Computed values

Compound & Space group & Case & Functional & Remark & Result & measured \\
\hline
Mo8Cr & I4/mmm, #139 & - & HISS & - & computed band gap 0.00 eV & - \\
Ga5P2As2Sb & C2, #5 & - & r2SCAN meta-GGA & - & longitudinal speed of sound in a polycrystal 5.257 km/s; transverse speed of sound in a polycrystal 3.115 km/s; elastic Debye temperature 362.4 K & - \\
Sc2V3O8 & C2/m, #12 & (1 0 0)-oriented surface, 9.9-Å-thick slab & DFT (PBEsol) & - & ionization potential 1.19 eV & - \\
In6PAs4Sb & P3m1 & Mg substituting for In (site 4 of 6), 1 in 18 & r²SCAN+rVV10 & doubtful: the moment doesn't fit the electron count, so bands are partly filled on this k-mesh & computed gap between filled and empty levels 0.000 eV & - \\
SrCuBi & P-6m2 & Sb substituting for Bi, 1 in 8 & r2SCAN meta-GGA & - & lattice constant a 4.564 Å; lattice constant c 4.632 Å; mean distance from the doped site to its 3 nearest neighbours 2.568 Å; change in volume per atom -0.780 % & - \\
Y2Ni2Sn & Immm, #71 & (0 1 0)-oriented surface, 5.6-Å-thick slab & r²SCAN+rVV10 & - & surface energy 1.46 J/m2 & - \\
Ge4SSe3 & P21 & Ag substituting for Ge (site 4 of 4), 1 in 16 & HSE06 hybrid DFT & doubtful: the k-mesh, or the interpolation on it, may be too coarse & computed widest gap near the Fermi level 1.169 eV & GeS0.25Se0.75 (alloy, Pnma): band gap = 1.27 eV (nanostructure, diffuse reflectance) \\
ZrTi3C2Se2 & P3m1, #156 & neutral selenium interstitial (Se_{i}), 32-atom host supercell, chemical potentials taken from the elemental phases & HSE06 hybrid DFT & doubtful: it includes the strain energy of another functional's geometry & formation energy 6.18 eV & - \\
SrCaCuGe2Si & Fmmm, #69 & neutral vacancy on the strontium sublattice (V_{Sr}), supercell of 24 atoms & DFT (PBEsol) & - & density of states within about 0.4 eV of the Fermi level 0.335 states/eV per atom & - \\
Hf2Zr5C7 & R-3m & neutral Hf vacancy, 42-atom cell & DFT-LDA & - & density of states within about 0.4 eV of the Fermi level 0.274 states/eV per atom & - \\
ζ-FeZn13 & - & gallium-on-zinc substitution (Ga_{Zn}) (site 1 of 5), 7.69% Ga doping & PBEsol+DMFT & - & largest lasting moment of a d shell in the paramagnet 0.247 μB; largest instantaneous moment of a d shell 1.659 μB & - \\
AgAsO3 & R-3, #148 & lithium-on-silver substitution (Li_{Ag}), substituted fraction x = 1/8 & r2SCAN meta-GGA & - & lattice constant a 4.893 Å; lattice constant c 17.14 Å; mean distance from the doped site to its 3 nearest neighbours 1.908 Å; change in volume per atom -0.608 % & - \\